DFT results

When Al3NPAs (space group Cm, no. 8) is calculated with MACE-MPA-0 (machine-learned potential), the energy of formation is -0.61 eV per atom.
We ran DFT-PBEsol on trisodium arsenide (space group P6_3/mmc, no. 194) and found that its volume is 24.7 Å³ per atom. As measured, Na3As (P63/mmc) has a volume of 25.17 Å³/atom (diffraction).
We ran DFT-r2SCAN on CoNi4Al5 (space group P4/mmm, no. 123) (uniaxial [100] strain of +1%, laterally clamped) and found that its density of states within about 0.2 eV of the Fermi level is 0.452 states/eV per atom.
We ran HSE06@PBE on a two-dimensional structure of Sn3S4Se2 (both in-plane lattice constants changed by +1.5%) and found that its calculated smallest direct gap is 1.837 eV.
We ran rev-vdW-DF2 on ZrPdTe2S2 (space group P2/m, no. 10) (in the unit cell of PtPdTe2S2) and found that its density of states within about 0.2 eV of the Fermi level is 0.285 states/eV per atom.
We ran DFT-PBE on Y3Sc2InN6 (space group Pm, no. 6) (under +3.6% shear between [100] and [010]) and found that its mean electron mass is 0.25 electron masses.
When CdZnSeTe (space group R3m, no. 160) ((10-10) plane strained biaxially by -2.4%) is calculated with DFT (LDA), the energy relative to the unstrained cell is 8.522 meV/atom and the mean in-plane stress, positive in tension is -2.103 GPa.
When CaCuP (space group P6_3/mmc, no. 194) (uniaxial strain ε = -3% along [0001]) is calculated with PET-OMAD-S (machine-learned potential), the volume is 17.5 Å³ per atom.
We ran SevenNet-0 (machine-learned potential) on Cs2AgGaCl6 (space group P4/mmm, no. 123) and found that its energy of formation is -1.41 eV per atom.
When BaSr2Ru3O9 (space group P4/mmm, no. 123) is calculated with SevenNet-0 (machine-learned potential), the volume is 12.9 Å³ per atom.
We ran DFT-PBE on rock-salt sodium fluoride and found that its volume is 13.1 Å³ per atom. As measured, NaF (Fm-3m) has a volume of 12.49 Å³/atom (341 K, diffraction).
When caesium germanium chloride (space group Pm-3m, no. 221) (in the unit cell of CsGeBr3) is calculated with DFT-PBEsol (remark: without LO-TO splitting), the top optical phonon is 106 cm⁻¹. Experimentally, unstrained CsGeCl3 (R3m) has a highest zone-centre phonon of 237 cm⁻¹ (powder, unpolarised Raman).